DFT results

tetragonal Cd₃MnS₃Se (space group P4/mmm) / GGA-PBEsol (remark: not the ground state; doubtful) / extinction coefficient κ (λ = 589 nm) 0.499
monoclinic TiSnPt₂S₈ (space group P2/m) / r2SCAN+rVV10 / bulk modulus B_0 43 GPa
monoclinic TiMn₂Te₆ (space group C2/m) / rev-vdW-DF2 / density of states within about 0.2 eV of the Fermi energy 0.569 states/eV per atom / spin polarization P close to the Fermi level -46.18 % / maximum spin magnetic moment on a single atom 2.665 μ_B
rhombohedral PtNiF₂ (space group R-3m), +1.2% biaxial strain in the (0001) plane / LDA / density of states within about 0.2 eV of the Fermi energy 0.886 states/eV per atom / Fermi-surface average of v_F 2.264 10⁵ m/s / spin polarization P close to the Fermi level 3.97 % / maximum spin magnetic moment on a single atom 1.569 μ_B
triclinic FeRh₂Se₄ (space group P-1) / r²SCAN (remark: doubtful: so small a gap may close between the k-points) / computed band gap 0.08 eV
monoclinic Al₂B₄As₃PSb₂ (space group Cm), +1.5% uniaxial strain along [010] / HSE06 / computed smallest valence-to-conduction band gap at the same k-point 1.146 eV / directional harmonic mean hole mass ⟨1/m_h*⟩⁻¹ 0.263 m_e / strain energy per atom 2.313 meV per atom / stress along the uniaxial loading direction (positive for tension) 2.749 GPa
TiSi (space group Cmmm), +1% uniaxial strain along [001] / r²SCAN / density of states within about 0.2 eV of the Fermi energy 0.511 states/eV per atom / Fermi-surface average of v_F 4.612 10⁵ m/s / strain energy per atom 0.914 meV per atom / stress along the uniaxial loading direction (positive for tension) 1.995 GPa
hexagonal NbS₂ (space group P-6m2), on the lattice of NbSe2 / rev-vdW-DF2 / computed band gap 0.00 eV; vs measured: unstrained NbS2 (P63/mmc): band gap 0 eV (a metal, no gap)
cubic TiPdNi₄ (space group F-43m), +1.2% uniaxial strain along [001] / WC / computed band gap 0.00 eV
tetragonal ordered Hf₀.₅Zr₀.₅IrCoCd (space group P-4m2), on the lattice of HfZrIr2Co2In2 / GGA-PBEsol / density of states within about 0.2 eV of the Fermi energy 0.401 states/eV per atom / polycrystalline shear modulus in the Voigt-Reuss-Hill approximation 57.94 GPa / Young's modulus (Voigt–Reuss–Hill average) 156.4 GPa / elastic stiffness coefficient c11 271.8 GPa / elastic stiffness coefficient c12 91.85 GPa / elastic stiffness coefficient c13 154.5 GPa
YTaO4 (space group P21) / LDA (remark: doubtful: it includes the strain energy of another functional's geometry) / heat of formation -3.60 eV per atom; vs measured: YTaO4 (M' monoclinic, P2/c): formation enthalpy -2067 kJ/mol (powder, 298 K, oxide melt solution calorimetry with literature oxide enthalpies)
tetragonal Cu₉In₂Ge (space group P4/mmm) / LDA / density of states within about 0.4 eV of the Fermi energy 0.310 states/eV per atom